formula & space group & case & theory & remark & result & observed \\
\hline
ScPd6Bi & P4/mmm, no. 123 & - & r2SCAN & - & electric field gradient (EFG) V_zz at scandium nuclei 0.45 ×10²¹ V/m²; EFG asymmetry parameter η at the Sc site 0.00; magnitude of e²qQ/h at the Sc site 2.40 MHz; maximum scandium nuclear quadrupole resonance (NQR) frequency 0.514 MHz; electric field gradient (EFG) V_zz at bismuth nuclei 7.67 ×10²¹ V/m²; EFG asymmetry parameter η at the Bi site 0.00 & - \\
Ba2PdZn6Ga & R-3m, no. 166 & - & r2SCAN & - & bare conduction-electron plasma energy E_p 2.93 eV; lowest-energy plasmon 10.50 eV; −ε_1/ε_2 at 633 nm 0.36; total solar absorptance of an opaque surface 38 %; visible light transmittance of a 10 nm film 24 %; spectral width of the indefinite-permittivity range 0.00 eV & - \\
LiCuUS3 & Cmcm, no. 63 & - & r2SCAN & - & E_form -1.36 eV atom⁻¹ & - \\
C16H18ClNO3 & P-1, no. 2 & - & r2SCAN+rVV10 & - & H–O nearest-neighbor distance 0.97 angstrom; H–N nearest-neighbor distance 1.05 angstrom; C–H nearest-neighbor distance 1.08 angstrom; C–O nearest-neighbor distance 1.23 angstrom; nearest-neighbour spacing d(C–C) 1.36 angstrom; H–Cl nearest-neighbor distance 2.01 angstrom & - \\
Bi2Se3 & C2/m, no. 12 & - & r2SCAN+rVV10 & - & E_form -0.41 eV atom⁻¹ & Bi2Se3 (R-3m): formation enthalpy = -139 kJ/mol (at 298 K, by electromotive force measurements) \\
YPt3Ga2 & P6/mmm, no. 191 & - & r2SCAN & - & mean Bader basin volume V_Bader of Y 15.9 Å^3; mean Bader basin volume V_Bader of Pt 21.6 Å^3; mean Bader basin volume V_Bader of Ga 12.3 Å^3 & - \\
Ba2Pd3As3 & Immm & - & r2SCAN & - & mean imaginary part of the interband dielectric function from 800 to 2500 nm 17 & - \\
Cu2In2SiS6 & Cc, no. 9 & - & r2SCAN shifted to the HSE06 gap & - & calculated optical absorption onset relative to E_g 0.17 eV; E_onset (direct absorption, α = 10/μm) 2.92 eV; direct absorption coefficient at 589 nm 3.7 per μm; theoretical maximum power conversion efficiency of a 0.5 μm thick solar cell from direct absorption 23.7 % & - \\
La3Ru4P4 & Immm & 99Ru Mössbauer spectrum & r2SCAN & - & mean isomer shift δ with respect to metallic ruthenium -0.32 mm/s & - \\
C18H20Br2N4O6 & P-1, no. 2 & - & r2SCAN+rVV10 & - & electric field gradient (EFG) V_zz at bromine nuclei 76.1 ×10²¹ V/m²; EFG asymmetry parameter η at the Br site 0.09; magnitude of e²qQ/h at the Br site 568 MHz; maximum bromine nuclear quadrupole resonance (NQR) frequency 285 MHz & - \\
SrIn2Te2Se2 & Cccm, no. 66 & - & r2SCAN+rVV10 & - & electron DOS mass m_de 1.2 m_e; effective density of states in the conduction band at 300 K 3.4e+19 cm⁻³; energy of the next conduction band above the lowest one 0.32 eV; hole effective mass m_p* 0.72 m_e; effective hole mass for density of states calculations 1.2 m_e; N_v at 300 K 3.2e+19 cm⁻³ & - \\
Ca5Cu & C2/m & - & r2SCAN & - & volume 35.8 A^3/atom & - \\
SrCa2YbSb2O & I4mm, no. 107 & - & HSE06 & - & calculated band gap 1.15 eV & - \\
SrNiP & P213, no. 198 & - & r2SCAN & - & bare conduction-electron plasma energy E_p 1.43 eV; lowest-energy plasmon 14.23 eV; −ε_1/ε_2 at 633 nm 0.07; total solar absorptance of an opaque surface 54 %; visible light transmittance of a 10 nm film 37 %; mean imaginary part of the interband dielectric function from 800 to 2500 nm 24 & - \\
TaV2Rh & Ama2, no. 40 & - & r2SCAN & - & absorption cross section per particle volume (C_abs/V) for a small sphere immersed in water, 400 to 700 nm 11 μm²/μm³; absorption cross section per particle volume (C_abs/V) for a small sphere immersed in water, 700 to 1350 nm 2.6 μm²/μm³ & - \\
Tl4Ce3YS8 & R-3m, no. 166 & - & r2SCAN+rVV10 & - & net spin moment 0.19 Bohr magnetons per atom & - \\
HfNi2Zn3 & P6/mmm, no. 191 & - & r2SCAN & - & ρλ along the worst axis 12.4 ×10⁻¹⁶ Ω m² & - \\
La2Al & P-62m & - & r2SCAN & - & La–Al nearest-neighbor distance 3.16 angstrom & - \\
BiScO3 & R-3, no. 148 & - & r2SCAN & - & B/G 2.45; longitudinal sound velocity 4.98 km s⁻¹; sound velocity v_T (shear mode) 2.56 km s⁻¹; average sound velocity 2.86 km s⁻¹; Debye temperature 356 K; glass limit of κ_lat 0.98 W/mK & - \\
BeGeAsP & Cc, no. 9 & - & r2SCAN shifted to the HSE06 gap & - & principal refractive index at 589 nm (58° from a) 3.47; n (E ∥ b, λ = 589 nm) 3.57; 589 nm refractive index for polarization 23° off the c-axis 3.60 & - \\
SrCaSi4 & I-4m2 & - & r2SCAN & - & λ_dip (reflectance) 490 nm; reflectance at the dip 37 % & - \\
TaTcRuSi & F-43m & - & HSE06 & - & calculated SOC-corrected band gap 0.00 eV & - \\
Ni3Cu & C2/m, no. 12 & - & r2SCAN & - & ρλ along the worst axis 8.99 ×10⁻¹⁶ Ω m²; current spin polarisation P 50 % & - \\
Mn4Pt15Al & P4/mmm, no. 123 & - & r2SCAN & - & mean Bader basin volume V_Bader of Mn 9.6 Å^3; mean Bader basin volume V_Bader of Pt 17.0 Å^3; mean Bader basin volume V_Bader of Al 5.1 Å^3 & - \\
TlInS2 & R-3m, no. 166 & - & r2SCAN & - & bandgap (r2SCAN, SOC not included) 0.97 eV & TlInS2 (C2/c): band gap = 2.2 eV (indirect) \\
CaTeF6 & Fm-3m & - & r2SCAN & - & electric field gradient (EFG) V_zz at calcium nuclei 0.00 ×10²¹ V/m²; electric field gradient (EFG) V_zz at tellurium nuclei 0.00 ×10²¹ V/m²; electric field gradient (EFG) V_zz at fluorine nuclei 10.1 ×10²¹ V/m²; EFG asymmetry parameter η at the F site 0.00 & - \\
Y4MnOSe6 & P63mc, no. 186 & - & r2SCAN shifted to the HSE06 gap & - & zero-frequency electronic refractive index 2.70; clamped-ion dielectric permittivity ε(∞) 7.29; 589 nm refractive index 2.90; long-wavelength birefringence 0.055; birefringence (λ = 589 nm) 0.073; Abbe number (ν_d) 9.9 & - \\
InHfS2 & R-3m & - & r2SCAN & - & volume 24.6 A^3/atom & - \\
C12H32Cl2MgN4O6 & P-1, no. 2 & - & r2SCAN+rVV10 & - & C45 -1.7 GPa; C46 0.2 GPa; C56 1.5 GPa & - \\
Rh3Pd2Pt4 & C2/m, no. 12 & - & r2SCAN & - & mean local plus induced spin moment per Pd atom 0.42 μB & - \\
Ca3RhIn & Fmmm, no. 69 & - & r2SCAN & metallic, and in good metals electrons carry most of the heat & B/G 3.45; longitudinal sound velocity 3.65 km s⁻¹; sound velocity v_T (shear mode) 1.67 km s⁻¹; average sound velocity 1.88 km s⁻¹; Debye temperature 187 K; glass limit of κ_lat 0.43 W/mK & - \\
Ag4GeO5 & I4 & - & r2SCAN & - & energy spacing of the two uppermost valence bands 0.00 eV & - \\